PBEsol predicts that the (0001) surface of alpha-quartz GeO2 in P3221 (5.7 Å film) has an ionisation energy of 8.14 eV.

HSE06@PBE predicts that the (100) surface of orthorhombic MgSiN2 in Pna21 (10.6 Å film) has an ionisation energy of 5.69 eV.

PBE gives the (100) surface of Cu2TlSe2 in I4/mmm (7.6 Å film) a density of states within about 0.2 eV of the Fermi energy of 0.534 states/eV per atom.

PBEsol gives Cd2P3I in C2/c, no. 15 a volume of 23.4 A^3/atom. When Cd2P3I (Cc) is measured, the volume is 23.74 Å³/atom (diffraction).

PET-MAD-S 1.6 (machine-learned potential) predicts that the (110) tetragonal strontium carbide surface (14.6 Å film) has a specific surface energy of 0.41 J/m2.

PBEsol predicts that the (100) Al3Cu2Ir surface in Cmmm, no. 65 (6.3 Å film) has an electron work function of 4.65 eV.

PBE0@PBE gives the (001) surface of LaNbO4 in I41/a (11.5 Å film) a calculated direct band gap of 6.742 eV. When bulk LaNbO4 (monoclinic fergusonite, C2/c) is measured, the band gap is 4.35 eV (powder, UV-vis diffuse reflectance).

SCAN predicts that a germanium atom occupying a titanium lattice site (Ge_Ti) in titanium dioxide in Fd-3m, no. 227 (1 in 8) has a calculated maximum gap around the Fermi energy of 3.916 eV and a calculated gap between the highest occupied and lowest unoccupied levels of 3.916 eV. Experiment gives undoped TiO2 (phase not stated) a band gap of 3.0 eV (bulk).

PBEsol gives Na2BiNbO6 in Fm-3m a volume of 13.0 A^3/atom.

PBE+D3(BJ) gives a nanosheet of beta-gallium selenide (3 layers) an ionisation energy of 5.32 eV. As measured, GaSe (P-6m2) has an ionisation energy of 5.4 eV (ultraviolet photoemission in ultrahigh vacuum).

r²SCAN+rVV10 predicts that Sn2ZrHfS4Se4 in C2/m, no. 12 has a Voigt–Reuss–Hill shear modulus of 19.43 GPa, a polycrystalline Young's modulus (Hill) of 48.83 GPa and an isotropic Poisson ratio (VRH) of 0.256.

SCAN gives a neutral hydrogen interstitial (H_i) in TaZr3C4 in R-3m, no. 166 (32-atom cell, from the pure elements) (remark: doubtful: it includes the strain energy of another functional's geometry) an E_form of 0.93 eV.

PBEsol gives the (11-20) Bi3Se2S surface in P-3m1, no. 164 (6.8 Å film) an electron work function of 4.26 eV.

PBE+D3(BJ) gives Sb substituting for Mo (site 2 of 2) in TiMo2NbS8 in P3m1 (1 in 6) a density of states within about 0.4 eV of the Fermi energy of 0.406 states/eV per atom.

PBE predicts that the (100) surface of HfTiGeSi3 in C2 (8.6 Å film) (remark: doubtful: it includes the strain energy of another functional's geometry) has a specific surface energy of 1.61 J/m2.

LAK predicts that MgAg3 in I4/mmm has a density of states within about 0.4 eV of the Fermi energy of 0.260 states/eV per atom.

PBE gives the (001) platinum surface in Fm-3m, no. 225 (13.7 Å film) a calculated bandgap energy of 0.00 eV. As measured, bulk Pt (Fm-3m) has a band gap of 0 eV (a metal, no gap).

r²SCAN0 predicts that BiSbTe3 in P2/m (remark: doubtful: it includes the strain energy of another functional's geometry) has an energy of mixing ΔE_mix (reference states: Bi2Te3 and Sb2Te3, both in space group R-3m) of 3.293 meV per atom.

EAM (force field) predicts that the (10-10) AlAg surface in P-3m1, no. 164 (5.1 Å film) has a specific surface energy of 0.98 J/m2.

PBE predicts that Ga2NiSe4 in I-42m, no. 121 has a volume of 24.4 A^3/atom.

AM05 gives the (0001) AuMg3 surface in P6_3/mmc, no. 194 (17.1 Å film) an electron work function of 3.19 eV.

LDA gives the (11-20) surface of Sr2N in R-3m (5.7 Å film) (remark: doubtful: it includes the strain energy of another functional's geometry) a specific surface energy of 0.97 J/m2.

MACE-MPA-0 (machine-learned potential) gives AlPd4RuI2 in I4/mmm, no. 139 (remark: doubtful: it includes the strain energy of another functional's geometry) a heat of formation of -0.31 eV per atom.

LDA predicts that the (0001) tin dioxide surface in P3_221, no. 154 (6.4 Å film) has a specific surface energy of 1.28 J/m2.

LAK gives TiHfMg2O6 in P4/mmm, no. 123 a CBM effective mass of 0.33 m0.

LDA predicts that Cu substituting for Mn in H4FeMnO4 in P2/m (1 in 4) (remark: not the ground state) has a M_tot per cell of 32 Bohr magnetons and a highest spin moment of any atom of 4.562 Bohr magnetons.

PBEsol predicts that Ga4InAlAs6 in Cm, no. 8 has a CBM effective mass of 0.03 m0.

HSE06@PBE predicts that a neutral hydrogen interstitial (H_i) in α-lithium aluminate in R-3m, no. 166 (28-atom cell) (remark: doubtful) has a calculated maximum gap around the Fermi energy of 3.357 eV.

PBEsol predicts that a neutral oxygen vacancy (V_O) in disilicon dinitride oxide in Cmc2_1, no. 36 (40-atom cell, from the pure elements) (remark: doubtful) has an E_form of 5.57 eV.

PBEsol gives GaInScN3 in Cm, no. 8 a CBM effective mass of 0.15 m0.

PET-OMat-S (machine-learned potential) predicts that a neutral yttrium vacancy (V_Y) (site 3 of 3) in AlGaY3N5 in Cm, no. 8 (30-atom cell, from the pure elements) has an E_form of 7.35 eV.

SCAN predicts that neutral antisite silicon on the carbon sublattice (Si_C) in Si7C in P-43m, no. 215 (32-atom cell) has a density of states within about 0.4 eV of the Fermi energy of 0.029 states/eV per atom.